crystal; space group; case; method; remark; mean atomic volume [Å^3/atom]; measured
SrAl4O7; C2/c; -; SevenNet-0 (machine-learned potential); -; 13; volume = 13.03 Å³/atom (diffraction)
CaMg₃AsSe₂Cl; Immm; -; DFT-r2SCAN; -; 22; -
SrZn₂P₂ (strontium zinc phosphide); I4/mmm; -; MACE-MPA-0 (machine-learned potential); -; 21; -
NaLiZnGeSe₄; Pc; -; DFT-r2SCAN; -; 26; -
CoPSe; Pmn21; -; DFT-r2SCAN; -; 15; -
HfSe₂ (hafnium(IV) selenide); P2₁/c; -; r2SCAN+D3(BJ)-ATM; -; 23; -
Ba2AgCuBi2; P-6m2; -; rev-vdW-DF2; -; 33; -
Al4P3Sb; Amm2; -1.2% uniaxial strain along [100]; GFN1-xTB (tight binding); -; 22; -
RbCd₄P₂As; R-3m; ε_biax = +0.5% in the (0001) plane; MACE-MPA-0 (machine-learned potential); -; 27; -
Bi₂S₂Se; R-3m; -; HSE06+D3; -; 27; -
Zr-Hf-Ga compound Zr₂HfGa₅; I4mm; -; PET-OMat-S (machine-learned potential); -; 18; -
Ca-Rh compound Ca₂Rh₃; Immm; -; PET-OMat-S (machine-learned potential); -; 21; -
Y-Cd-Al-In compound Y₆Cd₂AlIn₃; I4mm; -; r2SCAN+SOC; -; 26; -
rock-salt ScP; Fm-3m; -; PET-OMat-S (machine-learned potential); -; 19; volume = 18.74 Å³/atom (diffraction)
Ba₄SbICl₄; Cm; -; PBEsol0+SOC; -; 37; -
ScS (scandium monosulphide); P-6m2; -; DFT-PBEsol; -; 17; ScS (Fm-3m): volume = 17.23 Å³/atom (diffraction)
Ti₅MoAl₂C₄ (titanium molybdenum aluminum carbide); P3m1; -; DFT-HSE06; -; 12; -
CaRu2GeAs; I4mm; -; DFT-r2SCAN; -; 18; -
Sr-Ca-Hg compound Sr₃CaHg₈; Cm; -; DFT-r2SCAN; -; 28; -
Ti3Al5; Fmm2; -; EAM (force field); doubtful: it relaxed to a cell whose proportions differ from the given one's by over 8%; 17; -
Nb-Cu-Ni compound NbCuNi₆; Cmmm; ε_biax = -3% in the (001) plane; PET-OMAD-S (machine-learned potential); -; 11; -
Pd-Co compound PdCo₈; I4/mmm; -; PET-OMat-S (machine-learned potential); -; 11; -
BaMg₅P₄ (barium magnesium phosphide); P-3m1; -; DFT-r2SCAN; -; 22; -
Zn₅S₂SeTe₂; C2/m; -; DFT-PBEsol; -; 19; -
V-Pd compound V₅Pd; Cmmm; P = 3 GPa; MACE-MPA-0 (machine-learned potential); -; 13; -
PdCuO₂ (palladium copper oxide); R-3m; -; DFT-HSE06; -; 11; -
Ta-Nb-Mo compound TaNb₂Mo₅; I4/mmm; ε_biax = -1% in the (001) plane; rev-vdW-DF2; -; 16; -
BaGa₂Po₄; I422; -; DFT-PBEsol; -; 36; -
K₂CrOCl₅; Cm; -; DFT-r2SCAN; -; 26; -
Mg-Ti-Ga compound MgTiGa₂; P4/mmm; uniaxial strain ε = +0.8% along [001]; DFT (LDA); -; 16; -
In5PN2Sb2; C2/m; -; PET-OMat-S (machine-learned potential); -; 21; -
RbBiTe₂ (rubidium bismuth telluride); R-3m; -; vdW-DF2; -; 43; -